First-principles data

formula  symmetry  system  functional  result  measured
NiMo  P2/m  -  PBE  D_calc 9.648 g/cm^3; mean NN distance 2.595 Å; unit-cell parameter a 4.699 Å; cell length b 2.604 Å; cell length c 8.782 Å; β (conventional cell) 97.83 degrees  -
OsPAs  Pmn21  at 6 GPa  HSEsol  calculated minimum direct band gap 1.741 eV  -
TiSiC2  P63mc  +0.8% isotropic strain within the (11-20) plane  SCAN  mean atomic volume 11.8 Å^3/atom  -
calcium magnesium antimonide (CaMg2Sb2)  P-3m1  uniaxial [11-20] strain of -1%  GW (G₀W₀@LDA)  calculated minimum direct band gap 2.019 eV  -
InAlPAs  Pmm2  -4.5% biaxial (001) strain at constant perpendicular cell length  PBEsol  total (electronic + ionic) dielectric constant 12.1  -
potassium iridium oxide (KIr4O8)  I4/m  -2% isotropic strain within the (001) plane  PET-OMAD-S (machine-learned potential)  mean atomic volume 11.6 Å^3/atom  unstrained KIr4O8 (I4/m): volume = 12.23 Å³/atom (110 K, diffraction)
magnesium tin oxide (MgSnO2)  P4mm  -  LDA  mean atomic volume 16.4 Å^3/atom  -
Gd3CSb  Pm-3m  +6.75% shear strain between [110] and [001]  LDA (VWN)  magnetization M 4.24 μB per atom  -
intermetallic Li2LaAl  Fm-3m  -  RPBE+D3  calculated band gap 0.00 eV  -
InAl2GaAs3Sb  P1  -  r2SCAN  mean atomic volume 25.7 Å^3/atom  -
germanium(II) sulfide (GeS)  R3m  +1.5% biaxial (0001) strain at constant perpendicular cell length  AM05  energy difference ΔE with respect to the unstrained lattice 4.227 meV/atom; average in-plane normal stress (+ tensile, − compressive) 2.091 GPa  -
HfTiOs2As2  Amm2  -  LDA  longest center-to-vertex distance in the As coordination polyhedron 2.818 Å  -